[HSE06] YAlO3 perovskite, titanium incorporated on the aluminum sublattice (TiAl), substitution level 1/8: calculated maximum bandgap in the neighbourhood of the Fermi energy = 3.306 eV, calculated E_gap (HOMO-LUMO) = 2.801 eV, net spin magnetic moment per cell = 1 Bohr magnetons, largest atomic spin magnetic moment = 0.714 Bohr magnetons
[r2SCAN+rVV10] SrMn2F6 (C2/m), Cr substituting for Mn, 1 in 8 (remark: not the ground state): calculated maximum bandgap in the neighbourhood of the Fermi energy = 1.518 eV, calculated E_gap (HOMO-LUMO) = 1.518 eV
[r2SCAN0] orthorhombic Cd2SnO4, calcium incorporated on the tin sublattice (CaSn), substitution level 1/4 (remark: doubtful): calculated maximum bandgap in the neighbourhood of the Fermi energy = 1.352 eV
[HISS] YTiNO2 (I212121), As substituting for N, 1 in 8: calculated maximum bandgap in the neighbourhood of the Fermi energy = 2.224 eV, calculated E_gap (HOMO-LUMO) = 2.224 eV
[LDA] SrY2O4 (I41/amd): calculated maximum bandgap in the neighbourhood of the Fermi energy = 3.633 eV, calculated E_gap (HOMO-LUMO) = 3.633 eV; vs experimental value: SrY2O4 (Pnma): band gap 6.1 eV (vacuum-ultraviolet reflectance)
[B1WC] ZnAl2SeTe3 (P1) (remark: doubtful: the k-points may have missed a band edge, or a crossing of bands): calculated maximum bandgap in the neighbourhood of the Fermi energy = 2.491 eV, calculated E_gap (HOMO-LUMO) = 2.491 eV
[HSE06] Ba3Ca3As2P4 (P-62m), antimony incorporated on the arsenic sublattice (SbAs), substitution level 1/6: calculated maximum bandgap in the neighbourhood of the Fermi energy = 0.787 eV, calculated E_gap (HOMO-LUMO) = 0.787 eV
[LDA] TlGaF6 (R-3), zinc incorporated on the gallium sublattice (ZnGa), substitution level 1/4: calculated maximum bandgap in the neighbourhood of the Fermi energy = 2.430 eV, calculated E_gap (HOMO-LUMO) = 0.000 eV